sodium orthovanadate (Na3VO4) [I-42m, no. 121] by DFT-r2SCAN => wavenumber of the lowest-lying optical phonon at the Brillouin zone centre (negative if imaginary) 136.4 cm^-1
orthorhombic barium orthosilicate [Pnma, no. 62], at 1.5 GPa by DFT-PBEsol => V/N 15.3 Å^3/atom [observed: Ba2SiO4 (Pnma) at ambient pressure: volume 15.84 Å³/atom (diffraction)]
CuO16P4V3 [Pm, no. 6] by PBE+U => V/N 12.2 Å^3/atom
NbSSe, two-dimensional crystal, +1.5% biaxial strain in its plane by DFT (LDA) (remark: doubtful) => electron work function 5.96 eV
indium gallium antimonide In2GaSb3 [Imm2, no. 44], -3% uniaxial strain along [010] by DFT-r2SCAN => maximum first-shell In–neighbour separation r_max 2.819 Å, mean ε_trans 0.794 %
Ru3Co2Ni3 intermetallic [P-4m2, no. 115] by DFT-PBEsol => DOS near E_F (about ±0.2 eV) 1.487 states/eV per atom, degree of spin polarisation around E_F -20.92 %, maximum local spin moment 1.216 Bohr magnetons
HfZrSiGeO8 [I-4m2], -3% uniaxial strain along [110] by HSE06@PBE => computed band gap E_g 6.64 eV
ordered AlAs0.5Sb0.5 [R3m, no. 160] by DFT-PBEsol => energy relative to the P-4m2 ordering 6.677 meV/atom
Ti2SeS [Imm2], +0.75% biaxial strain in the (100) plane by r²SCAN+SOC => Fermi-surface average of v_F 2.313 10⁵ m/s
cesium bismuth tantalum bromide Cs4BiTaBr12 [P-3m1, no. 164] by PW91 => ΔH_f -1.61 eV/atom
NaGaO2 [Pna21] by DFT-PBE => V/N 13.7 Å^3/atom [observed: volume 13.12 Å³/atom (diffraction)]
NiPdSi2 [P21] by PET-OMat-S (machine-learned potential) => B_0 157 GPa
rutile germanium dioxide, +3% biaxial strain in the (001) plane by rigid-ion Morse (force field) => V/N 9.8 Å^3/atom [observed: unstrained GeO2 (P42/mnm): volume 9.26 Å³/atom (diffraction)]
Co3Ni5B4 [Amm2], -3% biaxial strain in the (001) plane, other dimensions held by DFT-PBEsol => DOS near E_F (about ±0.4 eV) 0.867 states/eV per atom, degree of spin polarisation around E_F -14.65 %, maximum local spin moment 0.556 Bohr magnetons
C2GeLi3 [Imm2, no. 44] by DFT-PBEsol => electron effective mass m* 0.80 m_e
monoclinic AlGaO3, -1% biaxial strain in the (001) plane by vdW-DF2 => hole effective mass m_h* harmonically averaged over directions 3.382 m_e